Formula, Symmetry, System, observed, Method, Mean atomic volume [Å3/atom]
Mg₃Al₂As₄, P-3m1, -, -, r2SCAN+rVV10, 22.3
Hf5O2, C2/c, -, -, r²SCAN, 16.3
Ag₁₁V₁₂O₃₆, C2, -, -, r2SCAN+U, 14.6
Lu₁₄Si₁₄O₄₇, C2/m, -, -, r²SCAN, 12.8
Cs₁₂HfSiTe₂F₁₆, Cmmm, -, -, r2SCAN+rVV10, 26.0
Rb₂LiAlAs₂, Ibam, -, -, HSE06+D3, 24.7
tetragonal GeS2, I-42d, -, volume 22.88 Å³/atom (diffraction), vdW-DF-cx, 23.1
Th4N5, R3m, no spin, -, r2SCAN+D4, 17.3
Ca₇PtGa₁₆Se₁₆S₁₆, P2, -, -, PBEsol, 22.9
TaV₂₆N₂₇, P-6m2, -, -, r²SCAN, 8.6
CsAs₃O₆, P1, -, -, HSE06, 26.2
VAs₂, I4/mcm, -, -, r²SCAN, 16.3